First-principles data

diiron silicide (P-3m1, no. 164), uniaxially strained by +0.8% along [0001] by r²SCAN (remark: doubtful) => average DOS within approximately ±0.2 eV of the Fermi level 0.357 states/eV per atom, spin polarization near E_F 65.32 %, maximum local spin moment 2.767 μ_B
elemental fluorine (R-3m, no. 166), pressure: 6 GPa by rVV10 (remark: doubtful: two programs disagree under rVV10) => CBM effective mass 1.10 m0
LuLiCl₄ (I4₁/a, no. 88) by r²SCAN => volume 22 Å3/atom
Pd₂USi₂ (I4/mmm, no. 139) by GGA-PBEsol => volume 16 Å3/atom; vs observed: volume = 17.67 Å³/atom (diffraction)
Y₂Zn₃O₆ (R3m, no. 160) by GGA-PBEsol => CBM effective mass 0.29 m0
Lu₂YLa₃O₉ (P3m1, no. 156), (10-10) plane strained biaxially by -3%, remaining dimensions unchanged by r²SCAN => strain energy per atom 27.25 meV per atom, average in-plane stress (σ_xx + σ_yy)/2 (tensile > 0) -10.00 GPa
W2N3 (P63/mmc), at 3 GPa by r2SCAN+D3(BJ) => relative volume change -2.750 %
Ru₂As₃N (Pm, no. 6) by HSE (remark: doubtful) => calculated minimum direct energy gap 1.032 eV
Ba2SrO3 (C2/m), C2 order by GGA-PBEsol => volume 19 Å3/atom
Bi₂Ti₃TaP₂ (P3m1, no. 156) by SCAN+rVV10 => calculated E_gap 0.0 eV
HfTi2S2Se4 (P3m1), on the lattice of HfZr2S2Se4 by HSE06+D3(BJ) => calculated E_gap 0.9 eV
C₁₁H₁₅CuCl₂N₂O₂ (P1, no. 1), pressure: 1 GPa by LDA => orientationally averaged effective hole mass (harmonic average) 3.291 m0
C2H12Ga2N2 (P21/c), at 2 GPa by r2SCAN+D4 => volume 8 Å3/atom
CaSnC2O6 (R-3), -1.5% biaxial strain in the (0001) plane by HSE => volume 13 Å3/atom
Zr₃MgAs (Pm-3m, no. 221) by MS1 => average DOS within approximately ±0.2 eV of the Fermi level 0.716 states/eV per atom
MgY2Ag (P21/m) by r²SCAN => average DOS within approximately ±0.4 eV of the Fermi level 0.851 states/eV per atom, relative energy vs. P4mm ordering 0.195 meV per atom
alpha-diboron trioxide, relaxed from P31 by r²SCAN => volume 9 Å3/atom; vs observed: volume = 9.05 Å³/atom (diffraction)
rhombohedral CdUO₄, biaxially strained by +3% in the (0001) plane by GGA-PBEsol => volume 13 Å3/atom; vs observed: unstrained CdUO4 (Cmmm): volume = 14.09 Å³/atom (diffraction)
HfZr2PtSe8 (P1) by HSE06+D3(BJ) (remark: doubtful: it includes the strain energy of another functional's geometry) => relative energy vs. P2/m ordering 17.32 meV per atom
Bi₂OS₂ (P4/nmm, no. 129) by LDA => orientationally averaged effective hole mass (harmonic average) 0.223 m0
KCdCO3H (P-6m2) by r²SCAN => formation energy per atom -1.3 eV per atom
CoFe₃Hf₄ (Pmmm, no. 47) by PBEsol+SOC => average DOS within approximately ±0.2 eV of the Fermi level 0.625 states/eV per atom, maximum local spin moment 0.574 μ_B, maximum magnitude of the site-projected orbital moment 0.039 μ_B
VTi₃C₂P₂ (P-3m1, no. 164), uniaxially strained by +2.4% along [0001] by GGA-PBEsol => volume 12 Å3/atom
ZrFeMnGe₂ (I-4m2, no. 119), pressure: 1.5 GPa by LDA => net magnetization 0.7 Bohr magnetons per atom